According to r2SCAN+D4, Ga2Te5 (I4/m) has an E_f of -0.29 eV per atom.

At the r2SCAN+rVV10 level, PbHg2F6 (I4/mmm) shows a total magnetic moment per atom of 0.00 Bohr magnetons per atom.

At the r2SCAN meta-GGA level, ThRuAl2 (Cmcm) shows a ρ of 8.20 g/cm³, a cohesive energy per atom of 5.49 eV per atom and a N(EF) of 0.476 per eV per atom.

At the HSE06 hybrid DFT level, RbPd2Br5 (C2/c) shows a calculated min. direct gap of 1.82 eV.

According to r2SCAN with independent particles and HSE06's gap, BaB2O3F2 (P31m) (gap: HSE06, wavelength: 589, thickness: 500) has an independent-particle electronic dielectric constant of 2.66.

According to HSE06 hybrid DFT, Sr2MgO2Cl2 (I4/mmm) has a calculated min. direct gap of 5.73 eV and a ρ of 3.96 g/cm³.

According to DFT (PBE), KBF4 (Cc) has an E_f of -3.02 eV per atom. When KBF4 (Pnma) is measured, the formation enthalpy is -1882 kJ/mol, or -3.251 eV/atom (298 K).

At the r2SCAN meta-GGA level, Cs3LaF6 (R-3) shows a ρ of 4.18 g/cm³, a signed distance to the hull of all other phases (positive above) of 26 meV per atom and a cohesive energy per atom of 4.63 eV per atom.

According to r2SCAN meta-GGA, Cs2Hg3F6 (I4/mmm) has an atomic volume of 23.4 Å³/atom.

At the r2SCAN+rVV10 level, Sr2ZrCl8 (P2_1/c) shows a ρ of 2.96 g/cm³, a signed distance to the hull of all other phases (positive above) of 68 meV per atom and a cohesive energy per atom of 4.37 eV per atom.

According to an optimally tuned hybrid (PBE-based, with a spin-orbit correction), LuOBr (Pmmn) has a calculated lowest direct band gap minus fundamental band gap from the optimally tuned hybrid of 0.01 eV.

According to r2SCAN meta-GGA, CaIrP (I4_1md) has a calculated bandgap of 0.00 eV.

According to r2SCAN+U, Ni2MnOsO6 (R3) has a highest magnetic moment on any atom of 3.38 Bohr magnetons, a Js of 0.57 T and a magnitude of the spin polarization at the Fermi level of 97 %.

According to HSE06 hybrid DFT, Ba2SrF6 (P-3m1) has a calculated bandgap of 8.68 eV.

According to DFT (PBE), rocksaline MgWN2 has a shear modulus of 194.9 GPa and a Young's modulus of 467 GPa.

At the HSEsol level, SnSe (Pm-3m) shows an atomic volume of 23.4 Å³/atom. Experiment gives SnSe (Fm-3m) a volume of 27.27 Å³/atom (diffraction).

At the r2SCAN meta-GGA level, Mn3CuZn (I4mm) shows a total magnetic moment per atom of 0.71 Bohr magnetons per atom.

At the r2SCAN+rVV10 level, NaAg2SbS3 (Cc) shows a ρ of 4.83 g/cm³, a signed distance to the hull of all other phases (positive above) of 44 meV per atom and a cohesive energy per atom of 3.25 eV per atom.

According to r2SCAN+rVV10, LaInS2 (R-3m) has a ρ of 4.63 g/cm³, a signed distance to the hull of all other phases (positive above) of 145 meV per atom and a cohesive energy per atom of 4.88 eV per atom.

At the r2SCAN+U level, RbFeF4 (I-42m) (remark: the magnetic order is undecided) shows a highest magnetic moment on any atom of 3.86 Bohr magnetons, a Js of 0.48 T and a ferromagnetic stabilization energy relative to the lowest competing magnetic order of 0.0 meV per magnetic atom.

At the HSE06 hybrid DFT level, As2TeSe2 (Cm) shows a calculated min. direct gap of 1.28 eV and a calculated E_gap with SO coupling of 0.83 eV. Experimentally, As2TeSe2 (amorphous) has an optical gap of 1.01 eV (optical absorption edge).

At the r2SCAN meta-GGA level, NaBiCu2O4 (Imm2) shows a highest magnetic moment on any atom of 0.49 Bohr magnetons, a Js of 0.00 T and a ferromagnetic stabilization energy relative to the lowest competing magnetic order of -66 meV per magnetic atom.

According to r2SCAN+U, CdCrO3 (Pnma) has a highest magnetic moment on any atom of 1.71 Bohr magnetons, a Js of 0.00 T and a ferromagnetic stabilization energy relative to the lowest competing magnetic order of -11 meV per magnetic atom.

According to derived from the RPA on formation and cohesion (on PBEsol's orbitals), CaBi2 (Cmmm) has a RPA formation energy per Ca atom of -1.63 eV.